Calculated properties

Compound  Symmetry  Case  Theory  Remark  Result  experiment
CoCO3  R-3c  -  revPBE, Reuss's bound, as under hydrostatic pressure  -  bulk elastic modulus 98 GPa  bulk modulus = 125 GPa
CsCl-type CsI  Pm-3m  -  vdW-DF-cx  -  volume per atom 46.0 A^3/atom  volume = 47.62 Å³/atom (diffraction)
inverse spinel Fe2TiO4  Imma  -  DFT-LDA  -  cell length a 5.658 Å; cell parameter along the b axis 5.928 Å; c-axis lattice parameter 8.234 Å  -
chalcopyrite CuGaSe2  I-42d  on the r2SCAN structure  HSE  -  calculated lowest direct bandgap 1.35 eV  band gap = 1.68 eV (bulk)
Bi4O3(BO3)2  P21/c  -  r²SCAN  of the electrons alone, at long wavelengths  refractive index n 2.24; optical birefringence 0.0446  -
Pb4Ga4GeS12  P-421c  -  r²SCANh  -  volume per atom 24.2 A^3/atom  volume = 23.43 Å³/atom (293 K, diffraction)
Cr5B3  I4/mcm  -  B3LYP  -  cell length a 5.494 Å; c-axis lattice parameter 10.099 Å  a = 5.37, c = 10.188 Å (diffraction)
bixbyite In2O3  Ia-3  -  vdW-DF2  -  volume per atom 14.3 A^3/atom  volume = 12.94 Å³/atom (diffraction)
gamma-CuBr  F-43m  -  r²SCAN+D3  -  elastic constant C33 60.6 GPa; elastic constant C44 16.5 GPa; elastic constant C66 16.5 GPa  C44 = 14.7 GPa
tetragonal ZnF2  -  -  revPBE+D3  -  volume per atom 12.2 A^3/atom  volume = 11.56 Å³/atom (diffraction)
half-Heusler HfNiSn  F-43m  -  vdW-DF-cx  -  E_form -0.66 eV/atom  -
Ca2CuO3  Immm  -  r²SCAN0  -  Debye temperature T_D 600 K  Debye temperature = 521 K (single crystal, calorimetric, heat capacity)
NdPO4  P21/c  -  r²SCAN+D4  -  bulk elastic modulus 130 GPa  bulk modulus = 127 GPa (polycrystal)
TmPt2  Fd-3m  -  GGA-PBEsol  -  E_form -1.12 eV/atom  -
CuSiO3·H2O  R-3  -  optB86b-vdW  -  calculated lowest direct bandgap 0.81 eV  band gap = 3.8 eV (rhombohedral dioptase, hexahydrate, powder, 300 K, UV-VIS reflectance)
trigonal Te  -  -  r²SCAN  -  cell length a 4.606 Å; c-axis lattice parameter 5.911 Å  a = 4.457, c = 5.927 Å (trigonal (A8))
chalcopyrite AgInS2  -  -  revPBE+D3  -  E_form -0.40 eV/atom  -
PbCl2-type BaBr2  -  -  rVV10  -  E_form -2.30 eV/atom  formation enthalpy = -755 kJ/mol (298 K)
CsYHgSe3  Cmcm  -  r²SCAN+rVV10  -  cohesive energy 3.79 eV/atom  -
zincblende ZnSe  -  -  r²SCAN+rVV10  -  elastic constant C33 92.2 GPa; elastic constant C44 41.5 GPa; elastic constant C66 41.5 GPa  C44 = 40.6 GPa (298 K)
UAl3  Pm-3m  -  r²SCAN+rVV10  in its own antiferromagnetic order  total magnetic moment per atom 0.00 μB/atom  -
CaMgSi  Pnma  -  PBE+D3  -  volume per atom 21.9 A^3/atom  volume = 22.93 Å³/atom (296 K, diffraction)
Ta  Im-3m  -  vdW-DF3-opt2  -  bulk elastic modulus 205 GPa  bulk modulus = 200 GPa (298 K, isothermal)
chalcopyrite ZnGeP2  -  on the r2SCAN structure  RPA  -  bulk elastic modulus 87 GPa  bulk modulus = 79 GPa (energy-dispersive x-ray diffraction in a diamond anvil cell)
Ti2SnC MAX phase  P63/mmc  -  r²SCAN+D4  -  E_form -0.83 eV/atom  -
columbite CaNb2O6  -  -  revPBE  -  E_form -2.72 eV/atom  formation enthalpy = -2664 kJ/mol (powder, 298.15 K)
gamma′-Ni3Al  Pm-3m  -  rVV10  -  E_form -0.42 eV/atom  formation enthalpy = -153.1 kJ/mol
ThOSe  P4/nmm  -  GGA-PBEsol  -  E_form -2.97 eV/atom  -
dolomite (CaMg(CO3)2)  -  -  PBE0  -  calculated band gap 8.01 eV  -
pyrite-type MnTe2  Pa-3  -  BLYP  -  E_form -0.10 eV/atom  formation enthalpy = -125.6 kJ/mol, or -0.4339 eV/atom
Na2In2GeSe6  Cc  -  BEEF-vdW  -  E_form -0.70 eV/atom  -
zincblende BeSe  F-43m  -  r²SCAN+D4  -  volume per atom 17.0 A^3/atom  -